GW (G0W0 from r2SCAN) gives orthorhombic strontium hafnium oxide (SrHfO3) (space group Imma) (with the lattice vectors of SrPtO3) a theoretical E_g^dir of 5.960 eV. When SrHfO3 (Pnma) is measured, the band gap is 6.1 eV (film, spectroscopic ellipsometry).
WC+SOC gives tetragonal LaAu4In2 intermetallic (space group I4/mmm) an electronic DOS in a window of about ±0.2 eV centered on the Fermi energy of 0.328 states/eV per atom.
GGA-PBEsol predicts that triclinic ZnScGaS3Te (space group P1) has an isotropic shear modulus μ (Hill approximation) of 9.96 GPa, a Hill Young's modulus E_H of 26.35 GPa, a maximum phonon frequency at Γ (simulation cell) of 361.5 cm-1, a Hill-averaged Poisson ratio of 0.323, a longitudinal sound velocity v_l (polycrystalline) of 3.103 km/s and a polycrystalline shear wave velocity of 1.589 km/s.
GGA-PBEsol predicts that trigonal ZnCd5S2Te4 (space group P3m1) has a c33 of 83.05 GPa, a c44 of 12.22 GPa, a Hill-averaged Poisson ratio of 0.354, a longitudinal sound velocity v_l (polycrystalline) of 3.468 km/s, a polycrystalline shear wave velocity of 1.648 km/s and a θ_D from elastic constants of 178.0 K.
r2SCAN+D3(BJ) gives BiSbOS2 (space group P4/nmm) (-1.5% biaxial strain in the (001) plane) (remark: without LO-TO splitting) a highest phonon wavenumber at q = 0 (without LO–TO splitting) of 510 cm-1.
HSE12 gives rhombohedral Ca2RuGa3 intermetallic (space group R-3m) a theoretical band gap E_g of 0.00 eV.
PET-OMAD-S (machine-learned potential) predicts that monoclinic Ag2CdSiSe3Te (space group Cm) ((100) biaxial strain, ε = +1.5%) has a wavenumber of the lowest-lying optical phonon at the Brillouin zone centre (negative if imaginary) of 32.99 cm-1.
GGA-PBEsol gives rhombohedral B4N2PAs (space group R3m) (-1.5% [0001] uniaxial strain, lateral dimensions fixed) an electronic DOS in a window of about ±0.2 eV centered on the Fermi energy of 0.037 states/eV per atom, a strain energy of 3.668 meV/atom and a σ (uniaxial, tension positive) of -8.828 GPa.
SCAN gives tetragonal TaTiRh4Al6 intermetallic (space group I4/mmm) an electronic DOS in a window of about ±0.4 eV centered on the Fermi energy of 0.320 states/eV per atom.
r2SCAN+D4 predicts that monoclinic cesium beryllium chloride (CsBeCl3) (space group C2/m) has a ⟨ε_∞⟩ of 2.498 and a long-wavelength refractive index n_∞ averaged over polarisation directions of 1.581.
GGA-PBEsol predicts that cubic CrCo3 intermetallic (space group Pm-3m) (remark: doubtful) has a formation energy of 0.01 eV per atom.
WC predicts that orthorhombic ordered Mg0.25Cd0.25Zn0.5Se (space group Amm2) (remark: doubtful: it includes the strain energy of another functional's geometry) has a formation energy of -0.79 eV per atom.
GGA-PBEsol predicts that Ca3GeF2 (space group Cmcm) (on the lattice of Ca3SnF2) (remark: doubtful) has a ⟨ε_∞⟩ of 11.69 and a long-wavelength refractive index n_∞ averaged over polarisation directions of 3.419.
SOGGA predicts that CaCd3ZnTe5 (space group R3m) has a CBM effective mass of 0.10 m_0.
GGA-PBEsol predicts that orthorhombic Rb2PN5 (space group Fmmm) has a polycrystalline shear wave velocity of 1.790 km/s and a θ_D from elastic constants of 220.6 K.
GGA-PBEsol gives rhombohedral PdGeF6 (space group R-3m) a formation energy of -1.48 eV per atom.
r²SCAN predicts that rhombohedral ordered Mg0.25Zn0.75S0.5Se0.5 (space group R3m) (+0.5% strain applied along the [0001] axis) has a strain energy of 0.181 meV/atom and a σ (uniaxial, tension positive) of 0.528 GPa.
HSE predicts that orthorhombic ordered Zr0.5Ti0.5Si (space group Pmc21) has an electronic DOS in a window of about ±0.4 eV centered on the Fermi energy of 0.249 states/eV per atom.
GGA-PBEsol gives orthorhombic Ti5AlMo3Ni3 intermetallic (space group Cmm2) a bulk modulus K of 175 GPa.
HSE gives Fe2NiGa inverse Heusler alloy a theoretical band gap E_g of 0.00 eV.
SevenNet-l3i5 (machine-learned potential) gives cubic ordered RbMg0.5Cd0.5F3 (space group Fm-3m) (under biaxial strain of +2.25% in the (001) plane, other dimensions fixed) a strain energy of 6.792 meV/atom and an average of the two in-plane principal stresses (tension taken as positive) of 2.846 GPa.
HSE gives hexagonal ZrNiSn intermetallic (space group P63mc) a formation energy of -0.70 eV per atom.
PET-MAD-S 1.6 (machine-learned potential) predicts that orthorhombic Rh2PtCu3 intermetallic (space group Amm2) (remark: without LO-TO splitting) has a highest phonon wavenumber at q = 0 (without LO–TO splitting) of 237 cm-1.
HSE gives cubic Cr2Pt intermetallic (space group Fd-3m) a bulk modulus K of 281 GPa.
HSE gives cubic magnesium gallium oxide (Mg3GaO) (space group Pm-3m) a theoretical band gap E_g of 0.00 eV.
HISS predicts that tetragonal TaVSn2 intermetallic (space group I4mm) has an atomic volume of 20.4 Å^3/atom.
rSCAN gives tetragonal Ag2CuRu intermetallic (space group I-4m2) an electronic DOS in a window of about ±0.2 eV centered on the Fermi energy of 0.679 states/eV per atom, an average Fermi velocity of 3.380 10⁵ m/s, a spin polarization around the Fermi energy of -59.87 % and a largest atomic spin magnetic moment of 1.772 μB.
HISS+SOC predicts that monoclinic Na2CN2 (space group C2/m) has a theoretical band gap E_g of 5.18 eV.
HSE12 predicts that orthorhombic SrGa2S2Se2 (space group Cccm) (remark: without LO-TO splitting) has a highest phonon wavenumber at q = 0 (without LO–TO splitting) of 386 cm-1.
HISS+SOC gives CdHg2Zn2Te5 (space group R3m) a theoretical E_g^dir of 0.929 eV.
GGA-PBEsol gives MoRh3Al2 (space group P4/mmm) a c33 of 354.5 GPa, a c44 of 159.6 GPa, a Hill-averaged Poisson ratio of 0.263, a longitudinal sound velocity v_l (polycrystalline) of 6.681 km/s, a polycrystalline shear wave velocity of 3.788 km/s and a θ_D from elastic constants of 526.8 K.
GGA-PBEsol predicts that orthorhombic La2AuAg3 intermetallic (space group Pmm2) (at a pressure of 1 GPa) has an electronic DOS in a window of about ±0.2 eV centered on the Fermi energy of 0.851 states/eV per atom.